{"compound": "tetragonal manganese tin selenide MnSn4Se5", "space_group": "No. 79", "method": "DFT-r2SCAN", "compression modulus [GPa]": 30}
{"compound": "tetragonal praseodymium palladium silicide PrPd2Si2", "space_group": "No. 139", "system": "(102) surface plane", "method": "DFT-r2SCAN", "electron work function [eV]": 3.57}
{"compound": "β-lithium orthotantalate", "method": "DFT-HSE06", "ΔHf [eV per atom]": -2.58}
{"compound": "cubic CrAu7 intermetallic", "space_group": "No. 225", "method": "DFT-r2SCAN", "shear modulus [GPa]": 26, "Young modulus [GPa]": 73}
{"compound": "tetradymite (Bi2Te2S)", "method": "r2SCAN+rVV10", "density [g cm⁻³]": 7.34, "E_coh per atom [eV per atom]": 2.98, "observed": "density = 7.3 g/cm³ (tetradymite, natural mineral)"}
{"compound": "tetragonal BeGeAs2", "space_group": "No. 122", "method": "HSE06 with spin-orbit coupling where it matters, averaged at 300 K, over all directions", "average effective mass of holes with the HSE06 hybrid functional [m₀]": 0.34}
{"compound": "orthorhombic Sc4As3Se", "space_group": "No. 65", "system": "(010) surface plane", "method": "DFT-r2SCAN", "remark": "on the ScAs side of (010), N next to Sc, H to As and Sc", "r2SCAN E_act for NH3_ads dissociation [eV]": 1.69, "r2SCAN E_act for surface dissociation of NH3 (gas-phase initial state) [eV]": 0.64, "r2SCAN saddle-point energy for NH3 dissociation [eV]": 0.64}
{"compound": "orthorhombic TiPd2Cu intermetallic", "space_group": "No. 59", "system": "(012) surface plane", "method": "DFT-r2SCAN", "surface formation energy [J/m2]": 1.99}
{"compound": "tetragonal MgNb2Ru3 intermetallic", "space_group": "No. 123", "system": "(001) surface plane", "method": "DFT-r2SCAN", "surface formation energy [J/m2]": 1.75}
{"compound": "CsCdBi", "space_group": "P4/nmm", "system": "(001) surface", "method": "RPBE", "surface formation energy [J/m2]": 0.03}
{"compound": "hexagonal Tb10Si3Sb3", "space_group": "No. 189", "method": "r2SCAN+rVV10", "density [g cm⁻³]": 8.14, "energy relative to competing phases [meV atom⁻¹]": 28, "total DOS at the Fermi energy [per eV per atom]": 0.64}
{"compound": "tetragonal lead germanide Pb3Ge", "space_group": "No. 115", "method": "r2SCAN+rVV10, harmonic", "r2SCAN frequency of the lowest optical mode at Γ (negative values denote imaginary frequencies) [cm⁻¹]": -8, "r2SCAN maximum zone-center phonon frequency without the nonanalytic correction [cm⁻¹]": 173, "lowest phonon frequency at cell-doubling wave vectors from r2SCAN (negative values denote imaginary modes) [cm⁻¹]": -14, "max. imag. phonon freq. (r2SCAN, listed as negative, 0 if none) [cm⁻¹]": -14, "highest lattice vibrational frequency from the r2SCAN meta-GGA [cm⁻¹]": 175}
{"compound": "In8As7P", "space_group": "F-43m", "method": "DFT-HSE06", "magnetization M [μB/atom]": 0.00}
{"compound": "CH3ON5", "space_group": "Cc", "method": "r2SCAN+rVV10", "volume per atom [Å^3/atom]": 9.3}
{"compound": "triclinic magnesium mercury zirconium sulfide Mg8Hg3ZrS12", "space_group": "No. 1", "method": "DFT-r2SCAN", "magnetization M [μB/atom]": 0.00}
{"compound": "tetragonal iron gallium silicide Fe5Ga2Si", "space_group": "No. 123", "method": "DFT-r2SCAN", "volume per atom [Å^3/atom]": 12.1}
{"compound": "orthorhombic potassium sodium selenide KNaSe", "space_group": "No. 62", "method": "r2SCAN+rVV10", "ΔHf [eV per atom]": -1.32}
{"compound": "orthorhombic SrSnO3", "space_group": "Pnma", "system": "ion: Cu, by: interstitial, directions: 1", "method": "a search for hops corrected in HSE06 (with a learned potential, which alone relaxed some or all structures)", "copper interstitial migration energy along the most favorable pathway (HSE06) [eV]": 0.91}
{"compound": "rhombohedral tricalcium aluminate", "space_group": "No. 166", "method": "DFT-r2SCAN", "density [g cm⁻³]": 2.97, "energy relative to competing phases [meV atom⁻¹]": 93, "E_coh per atom [eV per atom]": 5.97, "observed": "Ca3Al2O6 (cubic, Pa-3): density = 3.04 g/cm³ (298 K)"}
{"compound": "TiAs2-type hafnium diantimonide", "method": "DFT-r2SCAN", "volume per atom [Å^3/atom]": 24.3, "observed": "volume = 24.00 Å³/atom (diffraction)"}
{"compound": "trigonal strontium tantalum oxide Sr5Ta4O15", "space_group": "No. 164", "method": "DFT-HSE06", "ΔHf [eV per atom]": -3.12}
{"compound": "monoclinic tin iridium oxide SnIr2O6", "space_group": "No. 12", "system": "(001) surface plane", "method": "r2SCAN+rVV10", "remark": "may be polar", "surface formation energy [J/m2]": 1.43}
{"compound": "orthorhombic HfNbNi6 intermetallic", "space_group": "No. 25", "system": "(010) surface plane", "method": "DFT-r2SCAN", "r²SCAN adsorption energy E_ads of molecularly adsorbed H2O [eV]": -1.03}
{"compound": "IrTaO4", "space_group": "Cmmm", "method": "DFT-r2SCAN", "density [g cm⁻³]": 10.72, "energy relative to competing phases [meV atom⁻¹]": 143, "E_coh per atom [eV per atom]": 6.42, "total DOS at the Fermi energy [per eV per atom]": 0.16}